At the Stillinger-Weber (force field) level, Zn₂SeTe (R3m) (-3% biaxial strain in the (0001) plane) shows a strain-induced change in total energy of 26.50 meV atom⁻¹ and a direction-averaged in-plane stress σip (positive for tension) of -5.931 GPa.
At the PBEsol level, VN (vanadium nitride) (P6₃/mmc) shows a lowest ω_opt(Γ) (< 0 if imaginary) of 257.4 cm-1.
At the PBEsol level, MgMnS2 (R3m) (remark: not the ground state) shows a net spin moment of 1.25 μB/atom.
According to HSE06@PBE, GaAlN₂ (gallium aluminum nitride) (Pmc2₁) has a calculated minimum direct band gap of 4.562 eV.
At the LDA (VWN) level, Co2B (I4/mcm) (+3% biaxial strain in the (001) plane) shows a density of electronic states g(E) within roughly 0.2 eV on either side of the Fermi level of 1.251 states/eV per atom, an electron spin polarization in an energy window around EF of -47.59 % and a largest atomic spin magnetic moment of 0.819 Bohr magnetons. Experimentally, unstrained Co2B (I4/mcm) has an ordered moment of 0.764 μB (for Co, saturation magnetization).
At the MACE-MPA-0 (machine-learned potential) level, InGa₂AlP₄ (indium gallium aluminum phosphide) (Amm2) (-2% biaxial strain in the (100) plane) shows a volume per atom of 21.8 Å³ per atom.
According to PBEsol, ThAu₂Al₂ intermetallic (P4/nmm) has a B0 of 127 GPa.
According to PBE, PtS₂ (platinum sulfide) (Pnnm) (remark: doubtful: it includes the strain energy of another functional's geometry) has an E_f of -0.13 eV/atom. When PtS2 (P-3m1) is measured, the formation enthalpy is -0.3759 eV/atom.